Computed values

When Ga4AsSb3 [Pmm2] is calculated with r2SCAN+D4, the ΔE$_f$ is -0.25 eV per atom.

We ran AM05 on LaGe5 [Immm] (+2.25% biaxial strain in the (100) plane) and found that its density of states N(E) averaged over approximately E$_F$ ± 0.2 eV is 0.448 states/eV per atom.

When A15 Ti$_3$Au is calculated with HISS+SOC, the minimum optical phonon frequency ω$_{min}$ at the Γ point (imaginary modes negative) is 113.7 cm^-1.

We ran r2SCAN+SOC on SrCuSn [P4/nmm] and found that its density of states N(E) averaged over approximately E$_F$ ± 0.2 eV is 0.496 states/eV per atom.

When Cd1 F6 Si1 [No. 148] is calculated with HSE06, the calculated E$_{gap}$ is 7.46 eV.

We ran PBEsol on Ru1 Ti1 [No. 65] and found that its calculated E$_{gap}$ is 0.00 eV. Experiment gives Ru1 Ti1 (B2, Pm-3m) a band gap of 0 eV (a metal, no gap).

When Cd1 Hg1 Mg1 Te3 [No. 8] is calculated with PET-MAD-S 1.6+D3(BJ) (machine-learned potential) (remark: without LO-TO splitting), the top zone-centre optical mode is 257 cm^-1.

When Li2O [Fm-3m] (+4.5% uniaxial strain along [001]) is calculated with r2SCAN+D4, the strain energy is 10.52 meV per atom and the uniaxial tensile stress (negative in compression) is 9.382 GPa.

When HfO2 [P42/nmc] is calculated with HSE06+BSE, the refractive index n at 589 nm with electron-hole interaction is 2.249. As measured, HfO2 (phase not stated) has a refractive index of 1.95 (infrared).

When Ag2 K1 O4 Rb1 [No. 38] is calculated with HSE06, the calculated E$_{gap}$ is 2.54 eV.

When Ag2 Au2 Sb1 Sn1 [No. 107] is calculated with PBEsol, the ΔE$_f$ is -0.08 eV per atom.

When SrH4O2Cl2 [C2/m] is calculated with HSE06 (remark: doubtful: it relaxed to a cell whose proportions differ from the given one's by over 8%), the calculated E$_{gap}$ is 6.80 eV.

When Cs1 H2 Rb1 [No. 160] is calculated with r2SCAN, the average electron effective mass is 0.47 m_e.

When Cu3 Nb1 [No. 139] is calculated with r2SCAN (remark: without LO-TO splitting), the top zone-centre optical mode is 239 cm^-1.

When Mn1 Os5 V4 [No. 38] is calculated with r2SCAN, the avg. distance from Os to its 8 NNs is 2.628 Å.

When Ge3 Se6 Sn2 [No. 5] is calculated with PET-MAD-S 1.6 (machine-learned potential), the minimum optical phonon frequency ω$_{min}$ at the Γ point (imaginary modes negative) is -69.06 cm^-1.

We ran r2SCAN+SOC on Ag1 Al1 Mo2 Ru4 [No. 166] (on the lattice of Mo2Ru4CuAl) and found that its density of states N(E) averaged over approximately E$_F$ ± 0.2 eV is 0.289 states/eV per atom.

We ran LDA on Al1 Ti3 W2 [No. 123] and found that its density of states N(E) averaged over approximately E$_F$ ± 0.2 eV is 0.959 states/eV per atom.

We ran HISS on Y2IrSi [Amm2] (+2% uniaxial strain along [001], other dimensions held) and found that its density of states N(E) averaged over approximately E$_F$ ± 0.2 eV is 0.427 states/eV per atom, its average band velocity magnitude at E$_F$ is 4.090 10⁵ m/s, its strain energy is 3.624 meV per atom and its uniaxial tensile stress (negative in compression) is 2.558 GPa.

When Pt2 Sc1 Zn1 [No. 139] is calculated with rev-vdW-DF2, the volume is 15.7 A^3/atom.

When B1 Ba1 F1 O3 Zn1 [No. 174] is calculated with PET-MAD-S 1.6 (machine-learned potential), the volume is 13.6 A^3/atom. As measured, B1 Ba1 F1 O3 Zn1 (P-6) has a volume of 13.59 Å³/atom (diffraction).

When Cl6 K1 Re1 [No. 148] is calculated with PBEsol, the minimum optical phonon frequency ω$_{min}$ at the Γ point (imaginary modes negative) is 40.46 cm^-1.

When Mo3 Pt1 Rh2 [No. 123] (on the lattice of V3Rh2Pt) is calculated with r2SCAN, the ρ(300 K) is 9.7 μΩ-cm.

We ran HSE06 on C1 Si1 Y3 [No. 221] and found that its ΔE$_f$ is -0.59 eV per atom.